Computed values

Mn4Fe11Ga5 in P4/m by r2SCAN meta-GGA -> largest atom-resolved magnetic moment 3.13 μ_B, μ_0M 1.86 T, absolute value of the spin polarization at E_F 68 %, energy gain of the FM state over the most stable alternative spin configuration 55 meV per magnetic atom
orthorhombic PbCrO3 in Pnma, orthorhombic by r²SCAN+U -> largest atom-resolved magnetic moment 2.24 μ_B, μ_0M 0.44 T, absolute value of the spin polarization at E_F 21 %, energy gain of the FM state over the most stable alternative spin configuration 64 meV per magnetic atom [measured: PbCrO3 (Pm-3m): ordered moment = 1.9 μB (for Cr, neutron diffraction)]
monoclinic Cs2CoO2 in C2/c, monoclinic by r2SCAN meta-GGA -> largest atom-resolved magnetic moment 2.17 μ_B, μ_0M 0.00 T, energy gain of the FM state over the most stable alternative spin configuration -144 meV per magnetic atom
Ba2La2Co4O11 in Cmmm by r2SCAN meta-GGA -> largest atom-resolved magnetic moment 2.68 μ_B, μ_0M 0.00 T, energy gain of the FM state over the most stable alternative spin configuration -134 meV per magnetic atom
hexagonal GdRu3B2 in P6/mmm, hexagonal by r2SCAN meta-GGA -> largest atom-resolved magnetic moment 7.12 μ_B, μ_0M 0.96 T, absolute value of the spin polarization at E_F 18 %, energy gain of the FM state over the most stable alternative spin configuration 19 meV per magnetic atom
Ba4MnCrO4(CO3)2 in C2 by r²SCAN+U+rVV10 (remark: the magnetic order is undecided) -> largest atom-resolved magnetic moment 4.16 μ_B, μ_0M 0.04 T, energy gain of the FM state over the most stable alternative spin configuration -6 meV per magnetic atom
Fe3Ti5O12 in P1 by r²SCAN+U (remark: the magnetic order is undecided) -> largest atom-resolved magnetic moment 3.41 μ_B, μ_0M 0.11 T, energy gain of the FM state over the most stable alternative spin configuration -14 meV per magnetic atom
NiInF6 in P312 by r²SCAN+U -> largest atom-resolved magnetic moment 2.25 μ_B, μ_0M 0.00 T, energy gain of the FM state over the most stable alternative spin configuration -4 meV per magnetic atom
tetragonal CuTiCl6 in P-421m, tetragonal by r²SCAN+U (remark: the magnetic order is undecided) -> largest atom-resolved magnetic moment 0.58 μ_B, μ_0M 0.05 T, absolute value of the spin polarization at E_F 100 %, energy gain of the FM state over the most stable alternative spin configuration 0.0 meV per magnetic atom
tetragonal TiVCo4Ge2 in P4/mmm, tetragonal by r2SCAN meta-GGA -> largest atom-resolved magnetic moment 1.23 μ_B, μ_0M 0.61 T, absolute value of the spin polarization at E_F 100 %, energy gain of the FM state over the most stable alternative spin configuration 47 meV per magnetic atom
rhombohedral LaCo12B6 in R-3m, rhombohedral by r2SCAN meta-GGA -> largest atom-resolved magnetic moment 1.35 μ_B, μ_0M 0.59 T, absolute value of the spin polarization at E_F 26 % [measured: ordered moment = 0.84 μB (for Co, 2 K, 18h site, conical structure, neutron diffraction), saturation moment per atom = 0.285 μB (5 K, at 5 T)]
monoclinic Na2CuF4 in P21/c, monoclinic by r²SCAN+rVV10 -> largest atom-resolved magnetic moment 0.77 μ_B, μ_0M 0.14 T, energy gain of the FM state over the most stable alternative spin configuration 0.0 meV per magnetic atom
monoclinic Fe(OH)2F in Cc, monoclinic by r2SCAN meta-GGA -> largest atom-resolved magnetic moment 3.88 μ_B, μ_0M 0.00 T, energy gain of the FM state over the most stable alternative spin configuration -225 meV per magnetic atom
tetragonal LiNi4O5 in I4/m, tetragonal by r²SCAN+U -> largest atom-resolved magnetic moment 1.56 μ_B, μ_0M 0.00 T, absolute value of the spin polarization at E_F 0.0 %, energy gain of the FM state over the most stable alternative spin configuration -26 meV per magnetic atom
tetragonal YFeSi in P4/nmm, tetragonal by r2SCAN meta-GGA -> largest atom-resolved magnetic moment 2.51 μ_B, absolute value of the spin polarization at E_F 22 %
tetragonal CaMn2N2 in I4/mmm, tetragonal by r2SCAN meta-GGA -> largest atom-resolved magnetic moment 3.09 μ_B, μ_0M 0.00 T, energy gain of the FM state over the most stable alternative spin configuration -471 meV per magnetic atom
monoclinic ScTi4S4 in Cm, monoclinic by r2SCAN meta-GGA (remark: the magnetic order is undecided) -> largest atom-resolved magnetic moment 0.54 μ_B, μ_0M 0.07 T, absolute value of the spin polarization at E_F 6 %, energy gain of the FM state over the most stable alternative spin configuration 3 meV per magnetic atom
orthorhombic Ac2Cu2O5 in Pbam, orthorhombic by r2SCAN meta-GGA -> largest atom-resolved magnetic moment 0.52 μ_B, μ_0M 0.00 T, energy gain of the FM state over the most stable alternative spin configuration -33 meV per magnetic atom
cubic Ti6ZnTe in Pm-3, cubic by r2SCAN meta-GGA -> largest atom-resolved magnetic moment 0.25 μ_B, μ_0M 0.20 T, absolute value of the spin polarization at E_F 9 %, energy gain of the FM state over the most stable alternative spin configuration 4 meV per magnetic atom
tetragonal Rb2FeF4 in I4/mmm, tetragonal by HSE06 hybrid DFT -> largest atom-resolved magnetic moment 3.44 μ_B, μ_0M 0.00 T, energy gain of the FM state over the most stable alternative spin configuration -26 meV per magnetic atom
NaTlFe2O6 in R3 by r²SCAN+U -> largest atom-resolved magnetic moment 3.66 μ_B, μ_0M 0.87 T, absolute value of the spin polarization at E_F 100 %, energy gain of the FM state over the most stable alternative spin configuration 23.2 meV per magnetic atom
hexagonal MnAgAs in P63mc, hexagonal by r2SCAN meta-GGA -> largest atom-resolved magnetic moment 4.08 μ_B, μ_0M 0.00 T, energy gain of the FM state over the most stable alternative spin configuration -144 meV per magnetic atom
tetragonal CoPt2Cu in P4/mmm, tetragonal by r2SCAN meta-GGA -> largest atom-resolved magnetic moment 2.22 μ_B, μ_0M 0.00 T, absolute value of the spin polarization at E_F 0.0 %, energy gain of the FM state over the most stable alternative spin configuration -24.2 meV per magnetic atom
Ru2WIn in Fm-3m by r2SCAN meta-GGA (remark: the magnetic order is undecided) -> largest atom-resolved magnetic moment 0.44 μ_B, μ_0M 0.00 T, absolute value of the spin polarization at E_F 0.0 %, energy gain of the FM state over the most stable alternative spin configuration -1.3 meV per magnetic atom